Computed values

## platinum hydride (PtH) in No. 225
revPBE results
volume: 9 Å³/atom

## Ga4AsBi3 in Amm2
DFT (PBE) results
volume: 31 Å³/atom

## Hf3O8Sn in No. 123
DFT (r2SCAN) results
volume: 11 Å³/atom

## AsGaN4Y2 in No. 6
MACE-MPA-0 (machine-learned potential) results
volume: 16 Å³/atom

## GeSi3 in No. 115
DFT (PBE) results
volume: 21 Å³/atom

## Ni2Al in P-3m1
SevenNet-l3i5 (machine-learned potential) results
volume: 12 Å³/atom

## Y2HfTiO7 in Cm
DFT (PBE) results
volume: 16 Å³/atom

## orthorhombic lanthanum gallate in No. 62
DFT (PBE) results
volume: 12 Å³/atom
experiment: volume = 11.74 Å³/atom (diffraction)

## Co2O4PdPt in No. 12, +1% biaxial strain parallel to (010)
DFT (LDA) results
volume: 10 Å³/atom

## NiAs-type titanium monosulfide
SevenNet-0 (machine-learned potential) results
volume: 15 Å³/atom
experiment: volume = 15.18 Å³/atom (diffraction)

## AlCHfNb in No. 156
DFT (PBEsol) results
volume: 15 Å³/atom

## NaNiTe2 in No. 15
DFT (PBEsol) results
volume: 25 Å³/atom

## NiPd4Pt3Si8 in No. 6, -3% uniaxial deformation along [100]
MACE-MPA-0 (machine-learned potential) results
volume: 15 Å³/atom

## zinc metastannate (ZnSnO3) in No. 161, -3.6% biaxial strain parallel to (0001)
rev-vdW-DF2 results
volume: 11 Å³/atom

## NbAs2 in C2/m, +1% uniaxial strain along [100]
DFT (PBEsol) results
volume: 18 Å³/atom
experiment: unstrained NbAs2 (C2/m): volume = 18.01 Å³/atom (295 K, diffraction)

## ZnSiO3 in Imm2, started as Imm2
DFT (PBEsol) results
volume: 9 Å³/atom
experiment: ZnSiO3 (C2/c): volume = 11.05 Å³/atom (diffraction)